Calculations on BeBr₂ (No. 152) with PBEsol0 yield a calculated largest energy gap near the Fermi level of 6.908 eV and a calculated energy separation between the highest filled and lowest empty states of 6.908 eV.
With PBE0@PBE, we obtain for S at the Br position in InOBr (No. 59) (12.5% S) (remark: doubtful) a calculated largest energy gap near the Fermi level of 2.369 eV.
Calculations on Ti at the Zr position in ZrO₂ (No. 137) (1 in 8) with HSEsol yield a calculated largest energy gap near the Fermi level of 5.122 eV and a calculated energy separation between the highest filled and lowest empty states of 5.122 eV. As measured, undoped ZrO2 (tetragonal, P42/nmc) has a band gap of 5.8 eV.
With GGA-PBE, we obtain for N substituting for O in LiBiO3 (R-3c) (8.33% N) a calculated largest energy gap near the Fermi level of 0.365 eV and a calculated energy separation between the highest filled and lowest empty states of 0.365 eV. Measurements on undoped LiBiO3 (Pccn) find an optical gap of 1.63 eV (diffuse reflectance).
With PBE0@PBE, we obtain for ZnCd2SSe2 (Cm) a calculated largest energy gap near the Fermi level of 2.225 eV and a calculated energy separation between the highest filled and lowest empty states of 2.225 eV.
With PBE+D3(BJ), we obtain for a neutral Cl vacancy (site 2 of 3) in Ca6PBiCl6 (P4/mmm) (28-atom cell) a calculated largest energy gap near the Fermi level of 1.343 eV and a calculated energy separation between the highest filled and lowest empty states of 0.000 eV.
With SCAN, we obtain for Bi substituting for Ge (site 1 of 3) in Ge3Si7 (Cm) (1 in 9) (remark: doubtful: the k-points may have missed a band edge, or a crossing of bands) a calculated largest energy gap near the Fermi level of 0.674 eV and a calculated energy separation between the highest filled and lowest empty states of 0.000 eV. In experiments on Si0.7Ge0.3 (alloy, amorphous), the optical gap is 1.55 eV (film, hydrogenated (a-Si1-xGex:H), glow discharge).
With GGA-PBEsol, we obtain for Ge at the Ga position (next to 1 N and 3 P) in Ga₄Al₂P₅N (No. 5) (25% Ge) a calculated largest energy gap near the Fermi level of 0.328 eV and a calculated energy separation between the highest filled and lowest empty states of 0.000 eV.
With RPBE+D3, we obtain for S at the As position (next to 2 Al and 2 Ga) in GaAl₂As₃ (No. 119) (16.7% S) a calculated largest energy gap near the Fermi level of 0.994 eV and a calculated energy separation between the highest filled and lowest empty states of 0.000 eV.
With PBEsol+D3, we obtain for a neutral Li-on-In antisite in LiInO2 (P4/nmm) (under +1.5% of biaxial strain in the (001) plane (on the ordered crystal's own axes), 32-atom cell) a calculated largest energy gap near the Fermi level of 1.532 eV and a calculated energy separation between the highest filled and lowest empty states of 0.000 eV. Experimentally, LiInO2 (I41/amd) has an optical gap of 4.0 eV (from a Tauc plot, at an unstated temperature, by diffuse reflectance, on a powder).
Calculations on Zn substituting for Ga in GaBP2 (P3m1) (1 in 9) with GGA-PBE yield a calculated largest energy gap near the Fermi level of 0.231 eV and a calculated energy separation between the highest filled and lowest empty states of 0.000 eV.
With GGA-PBEsol, we obtain for a neutral Se-on-Te antisite in a sheet of InGaSeTe (36-atom cell) a calculated largest energy gap near the Fermi level of 0.574 eV and a calculated energy separation between the highest filled and lowest empty states of 0.574 eV.